Calculated properties

Li3AsSe3S [Cm] | rSCAN (remark: doubtful: it includes the strain energy of another functional's geometry) | formation enthalpy: -0.86 eV atom⁻¹
Sn3Ge3S3TeSe2 [Cm] | HSE | calculated VBM–CBM gap: 0.61 eV
Ba2IrO4 [I4/mmm], +3.6% shear strain between [100] and [001] | HSE | calculated VBM–CBM gap: 0.00 eV [measured: Ba2IrO4 (I4/mmm): band gap 0.11 eV (film, 295 K, optical absorption edge)]
antifluorite dipotassium sulfide, +3% uniaxial strain along [111], other dimensions held | GGA-PBEsol | nearest-neighbor distance averaged over all atoms: 3.196 Å | smallest first-neighbour distance of sulfur: 3.196 Å | largest S–ligand distance in the first coordination shell: 3.259 Å
CrB-type YGe, -2.4% uniaxial strain along [100] | PET-OMat-S (machine-learned potential) (remark: without LO-TO splitting) | highest optical phonon frequency at Γ: 208 cm⁻¹
Ti3RuCN3 [P4mm], on the lattice of Ti3NbCN3 | HISS | calculated VBM–CBM gap: 0.00 eV
Ca3ZnO4 [I4/mmm] | TASK | me*: 0.44 m_e
Au2CrO2 [P-3m1], -0.5% biaxial strain in the (0001) plane | CHGNet 0.3.0 (machine-learned potential) (remark: without LO-TO splitting) | highest optical phonon frequency at Γ: 471 cm⁻¹
ZnCdGe2P3As [P1], on the lattice of ZnCdSi2P3As | HISS | calculated VBM–CBM gap: 2.03 eV
hafnium dioxide [Pmn21], +3.38% shear strain between [100] and [010] | TM | strain energy per atom: 3.617 meV/atom | τ: 3.086 GPa
KZn4P2As [P4/mmm] | MACE-MPA-0+D3(BJ) (machine-learned potential) (remark: without LO-TO splitting) | highest optical phonon frequency at Γ: 308 cm⁻¹
Hf4AlC2Se [P-6m2] | r²SCAN | density of states N(E) averaged over approximately EF ± 0.2 eV: 0.180 states/eV per atom
KScS2 [P-3m1] | r²SCAN | formation enthalpy: -2.01 eV atom⁻¹
LaNi2Ga2 [I4/mmm] | PBEsol+DMFT | maximum long-time d-shell magnetic moment in the paramagnetic phase: 0.094 μ_B | highest instantaneous on-site magnetic moment of the d electrons: 1.012 μ_B | quasiparticle mass enhancement: 1.199
SrZrO2Se [P4mm] | WC (remark: doubtful) | hole effective mass (harmonic mean over directions): 0.925 m_e
AgCd2Ga [R3m], on the lattice of AgZn2Ga | optB88-vdW | calculated VBM–CBM gap: 0.00 eV